Computed values

r2SCAN predicts that Ga2SSi (I-42d) (+2% uniaxial strain along [100], other dimensions held) has a computed smallest direct gap of 1.709 eV.
TPSSh gives NaH2N (P21/m) a computed smallest direct gap of 3.099 eV.
HSE06 predicts that YScInN3 (P3m1) (-1% biaxial strain in the (0001) plane) has a computed smallest direct gap of 3.056 eV.
HSE06 predicts that BiCuS2 (Pnma) (-2.4% uniaxial strain along [001], other dimensions held) has a computed smallest direct gap of 1.446 eV. Measurements on unstrained BiCuS2 (Pnma) find a band gap of 1.65 eV.
r2SCAN gives ordered Mg0.5Zn0.5O (R3m) (at 6 GPa) a computed smallest direct gap of 2.314 eV. In the lab, Mg0.5Zn0.5O (alloy, P63mc) shows a band gap of 4.5 eV (film).
GFN1-xTB (tight binding) gives ZrS2 (Fd-3m) a computed smallest direct gap of 0.804 eV.
revTPSS predicts that As4CsMg3RbSi (P2) (+3% shear strain between [010] and [100]) has a computed smallest direct gap of 1.328 eV.
TPSSh gives ordered CdSe0.25Te0.75 (Pm) (-1.5% biaxial strain in the (001) plane) a computed smallest direct gap of 1.242 eV.
HSE06 predicts that Br3CsPb (R-3c) (-1.5% biaxial strain in the (0001) plane) has a computed smallest direct gap of 2.546 eV, an E_strained − E_unstrained of 1.656 meV atom⁻¹ and an avg. in-plane stress (+ = tension) of -0.424 GPa.
AM05 predicts that Lu3S8Sc (P1) (on the lattice of YLu3S8) has a computed smallest direct gap of 1.883 eV.
HSE06 predicts that Al6AsP5 (C222) (at 3 GPa) has a computed smallest direct gap of 2.174 eV.
HSE06 gives ordered Ca2SiSe3.5S0.5 (Pm) a computed smallest direct gap of 3.349 eV.
HSE06 gives YAl2CNO (R-3m) (on the lattice of ScAl2CNO) a computed smallest direct gap of 1.780 eV.
LDA predicts that ordered Zr0.75Ti0.25O2 (P-43m) (+1.6% biaxial strain in the (001) plane) has a computed smallest direct gap of 3.265 eV.
PBEsol gives wolframite-type O4ScTa (-2% uniaxial strain along [100]) a computed smallest direct gap of 4.068 eV.
optB88-vdW predicts that Ba3O7Sr4 (Immm) (-3.6% uniaxial strain along [001]) has a computed smallest direct gap of 2.517 eV.
HSE06 predicts that ordered Cd0.2Zn0.8Se0.8Te0.2 (Imm2) (at 0.5 GPa) has a computed smallest direct gap of 1.657 eV.
r²SCAN+SOC gives BeZn4SeTe4 (Imm2) (+1.5% biaxial strain in the (001) plane) a computed smallest direct gap of 1.734 eV.
GW (G0W0@HSE06) gives hexagonal BN (+1.5% shear strain between [0001] and [1-100]) a computed smallest direct gap of 6.952 eV. Experiment gives BN (hexagonal (h-BN), P63/mmc) a smallest direct gap of 6.4 eV (film, 300 K, photocurrent spectroscopy).
LC-ωPBE predicts that AlBP2 (Pmn21) (+1.5% uniaxial strain along [100]) has a computed smallest direct gap of 5.994 eV.
HISS predicts that Fr2KLaI6 (Fm-3m) has a computed smallest direct gap of 4.772 eV.
HSE06 gives BeCd2Zn2Te5 (Imm2) a computed smallest direct gap of 2.084 eV.
HSE06 gives ordered Ga0.25Al0.75N (Amm2) (+2% uniaxial strain along [100], other dimensions held) a computed smallest direct gap of 4.486 eV. Measurements on Ga0.25Al0.75N (alloy, P63mc) find a band gap of 5.2 eV (film, doped, 295 K, photoluminescence).
optB88-vdW gives Bi4SSe5 (C2/m) a computed smallest direct gap of 0.308 eV.